Calculations on tetragonal La2Pd4In3Si (No. 115) with DFT (r2SCAN) yield an atomic volume of 22 Å^3/atom. With DFT (r2SCAN), we obtain for orthorhombic Cu2MnGeSe4 (No. 31) an atomic volume of 22 Å^3/atom. Calculations on monoclinic Ti2Ni2SiGe (No. 11) (8 GPa) with PET-OMat-S (machine-learned potential) yield an atomic volume of 13 Å^3/atom. With DFT (PBEsol), we obtain for tetragonal Ti8Ni3Ag (No. 123) an atomic volume of 15 Å^3/atom. Calculations on H-type La2Si2O7 (P-1) (+1.6% uniaxial strain along [010]) with DFT (r2SCAN) yield an atomic volume of 13 Å^3/atom. As measured, unstrained La2Si2O7 (P-1) has a volume of 13.17 Å³/atom (diffraction). Calculations on rhombohedral In2S3 (No. 166) with vdW-DF yield an atomic volume of 25 Å^3/atom. Measurements on In2S3 (R-3c) find a volume of 21.83 Å³/atom (diffraction). Calculations on Cu3ZnAl2 (Imma) (-3.6% biaxial strain in the (001) plane) with DFT (r2SCAN) yield an atomic volume of 12 Å^3/atom. With hybrid DFT (HSE06), we obtain for monoclinic NbTa2W5 (No. 6) an atomic volume of 16 Å^3/atom. Calculations on PdRu8 (I4/mmm) with hybrid DFT (HSE06) yield an atomic volume of 13 Å^3/atom. Calculations on orthorhombic MoPt3 (No. 47) with vdW-DF yield an atomic volume of 16 Å^3/atom. With SevenNet-0 (machine-learned potential), we obtain for Cu6SiO8 (F-43m) an atomic volume of 14 Å^3/atom. Calculations on HgSc4P4Te (R3m) with DFT (r2SCAN) yield an atomic volume of 21 Å^3/atom.